Compound, Space group, System, Method, Result, measured
Al3 Fe1 Mn2, "P4/mmm, #123", -, DFT (r2SCAN), lattice constant a 2.827 Å; lattice constant c 9.744 Å, -
Ga2 Ge1 O4, "Ama2, #40", -, hybrid DFT (HSE06), lattice constant a 8.318 Å; lattice constant b 9.876 Å; lattice constant c 5.092 Å, -
In2S3 (indium sulphide), "P-1, #2", "P substituting for S (P_S) (site 1 of 3), 1 in 18", DFT-PBEsol, lattice constant a 3.899 Å; lattice constant b 6.353 Å; lattice constant c 9.396 Å; mean distance from the doped site to its 4 nearest neighbours 2.585 Å; change in volume per atom -0.262 %, -
Ir1 Sc4 Zn3, "P4/mmm, #123", -, DFT (r2SCAN), lattice constant a 4.648 Å; lattice constant c 6.617 Å, -
Br2 Se1 Sr2, -, free-standing 2D crystal, hybrid DFT (HSE06), lattice constant a 4.509 Å; height between the outermost atoms 6.753 Å, -
Br5 Cs1 Mg1 Rb2, "Immm, #71", -, hybrid DFT (HSE06), lattice constant a 5.317 Å; lattice constant b 8.000 Å; lattice constant c 16.07 Å, -
F2 O2 Rb1, "C2/m, #12", -, DFT-PBEsol, lattice constant a 6.685 Å; lattice constant b 4.401 Å; lattice constant c 6.940 Å; density 2.529 g/cm³; mean distance to the nearest neighbour 1.810 Å; β of the conventional cell 90.02 °, -
Bi1 O2 Sc2, "I4/mmm, #139", "As substituting for Bi (As_Bi), 1 in 5", DFT (r2SCAN), lattice constant a 3.665 Å; lattice constant c 12.68 Å; mean distance from the doped site to its 20 nearest neighbours 3.648 Å; change in volume per atom -0.514 %, -
PtRu2NiGe4, Pm, "Au substituting for Ru (site 1 of 2), 12.5% Au", DFT (r2SCAN), lattice constant a 5.573 Å; lattice constant b 3.403 Å; lattice constant c 6.403 Å; mean distance from the doped site to its 6 nearest neighbours 2.647 Å; change in volume per atom 1.938 %, -
La4 Sb1 Si2, "I-42d, #122", "Ga substituting for Si (Ga_Si), 1 in 8", DFT (r2SCAN), lattice constant a 9.508 Å; lattice constant c 9.443 Å; mean distance from the doped site to its 8 nearest neighbours 3.287 Å; change in volume per atom 0.357 %, -
theta-aluminium oxide, -, -, DFT (r2SCAN), lattice constant a 11.80 Å; lattice constant b 2.908 Å; lattice constant c 5.619 Å, "a = 11.86, c = 5.63 Å (powder, X-ray diffraction, on the paper's own axes)"
HfTiNiSi3, Pm, -, DFT (r2SCAN), lattice constant a 3.718 Å; lattice constant b 3.589 Å; lattice constant c 6.922 Å; density 6.893 g/cm³; mean distance to the nearest neighbour 2.517 Å; mean distance from Ti to its 10 nearest neighbours 2.605 Å, -
BiTaO4, Pnc2, "Sb substituting for Bi, 1 in 4", hybrid DFT (HSE06), lattice constant a 5.438 Å; lattice constant b 5.280 Å; lattice constant c 5.723 Å; mean distance from the doped site to its 6 nearest neighbours 2.297 Å; change in volume per atom -0.389 %, -
HfNb2AlC2, P63/mmc, "Cr substituting for Nb, 25% Cr", DFT (r2SCAN), lattice constant a 3.152 Å; lattice constant c 18.97 Å; mean distance from the doped site to its 3 nearest neighbours 2.031 Å; change in volume per atom -2.068 %, -
stibnite (antimony(III) sulfide), -, "Se substituting for S (Se_S) (2-fold site), 1 in 24", HSE06+D3, lattice constant a 11.59 Å; lattice constant b 3.819 Å; lattice constant c 11.26 Å; mean distance from the doped site to its 2 nearest neighbours 2.649 Å; change in volume per atom 0.771 %, -
ordered Rb0.5Li0.5Cl, "Cmcm, #63", -, DFT (r2SCAN), lattice constant a 4.126 Å; lattice constant b 14.45 Å; lattice constant c 7.188 Å, -
Ge4 Ir3 La2 Mg1, "C222, #21", "Sb substituting for Ge (Sb_Ge) (site 1 of 3), 1 in 12", DFT (r2SCAN), lattice constant a 6.157 Å; lattice constant b 6.172 Å; lattice constant c 10.38 Å; mean distance from the doped site to its 4 nearest neighbours 2.586 Å; change in volume per atom 1.387 %, -
Nb2 Pd9 Sb1, "P4/mmm, #123", -, DFT (r2SCAN), lattice constant a 3.957 Å; lattice constant c 12.04 Å, -
FeB (iron monoboride), "Cmcm, #63", "Zn substituting for Fe (Zn_Fe), 1 in 12", DFT-PBEsol, lattice constant a 2.842 Å; lattice constant b 7.354 Å; lattice constant c 2.984 Å; mean distance from the doped site to its 7 nearest neighbours 2.221 Å; change in volume per atom 0.915 %, -
rhombohedral lanthanum gallium oxide, -, "Al substituting for Ga (Al_Ga), 1 in 8", DFT (r2SCAN), lattice constant a 5.510 Å; lattice constant c 13.32 Å; mean distance from the doped site to its 6 nearest neighbours 1.917 Å; change in volume per atom -0.945 %, -
Al3 Ba1 Fe1, "Pm-3m, #221", "Cu substituting for Fe (Cu_Fe), 1 in 7", DFT (r2SCAN), lattice constant a 4.703 Å; mean distance from the doped site to its 6 nearest neighbours 2.448 Å; change in volume per atom 1.106 %, -
Au1 Na2 Rb3 Sb2, "R-3m, #166", -, DFT (r2SCAN), lattice constant a 5.801 Å; lattice constant c 28.31 Å, -
ordered Ga0.875Al0.125Te0.25Se0.75, "P3m1, #156", -, r²SCAN+D3(BJ), lattice constant a 3.836 Å; lattice constant c 32.62 Å, -
Fe4 Mn1 Ni1, "Amm2, #38", -, DFT-PBEsol, lattice constant a 3.943 Å; lattice constant b 2.829 Å; lattice constant c 11.75 Å; density 8.539 g/cm³; mean distance to the nearest neighbour 2.400 Å; shortest distance between two atoms 2.380 Å, -